According to r2SCAN+rVV10, Reuss's bound at 300 K, Cs2Na2B10O17 [C2/c] has a bulk modulus in the Reuss approximation at T = 300 K from the r2SCAN meta-GGA of 31.9 GPa. According to r2SCAN, Reuss's bound at 300 K, B2 FeRh has a bulk modulus in the Reuss approximation at T = 300 K from the r2SCAN meta-GGA of 207.1 GPa. At the r2SCAN, Reuss's bound at 300 K level, HfTa3Ga2 [Fmm2] shows a bulk modulus in the Reuss approximation at T = 300 K from the r2SCAN meta-GGA of 177.4 GPa. According to r2SCAN+rVV10, Reuss's bound at 300 K, LiBiF4 [I41/a] has a bulk modulus in the Reuss approximation at T = 300 K from the r2SCAN meta-GGA of 74.6 GPa. According to r2SCAN+rVV10, Reuss's bound at 300 K, Al2Te2Se [Imm2] has a bulk modulus in the Reuss approximation at T = 300 K from the r2SCAN meta-GGA of 27.3 GPa. In experiments on MnGe (P213), the bulk modulus is 106 GPa (cubic B20, powder, neutron diffraction under pressure). At the r2SCAN, Reuss's bound at 300 K level, MnGe [P213] shows a bulk modulus in the Reuss approximation at T = 300 K from the r2SCAN meta-GGA of 64.5 GPa. According to r2SCAN, Reuss's bound at 300 K, ZrNiAl-type ScRuSi has a bulk modulus in the Reuss approximation at T = 300 K from the r2SCAN meta-GGA of 159.9 GPa. At the r2SCAN, Reuss's bound at 300 K level, NdRhIn2 [Cmcm] shows a bulk modulus in the Reuss approximation at T = 300 K from the r2SCAN meta-GGA of 84.1 GPa. At the r2SCAN, Reuss's bound at 300 K level, MgVO3 [Cmcm] shows a bulk modulus in the Reuss approximation at T = 300 K from the r2SCAN meta-GGA of 116.8 GPa. At the r2SCAN+rVV10, Reuss's bound at 300 K level, NaNbO2 [P63/mmc] shows a bulk modulus in the Reuss approximation at T = 300 K from the r2SCAN meta-GGA of 154.6 GPa. At the r2SCAN, Reuss's bound at 300 K level, LaOsSi2 [P21/m] shows a bulk modulus in the Reuss approximation at T = 300 K from the r2SCAN meta-GGA of 125.2 GPa. Experimentally, AlN (wurtzite, P63mc) has a bulk modulus of 209.5 GPa (derived from measured elastic constants). At the r2SCAN+rVV10, Reuss's bound at 300 K level, AlN [F-43m] shows a bulk modulus in the Reuss approximation at T = 300 K from the r2SCAN meta-GGA of 206.3 GPa.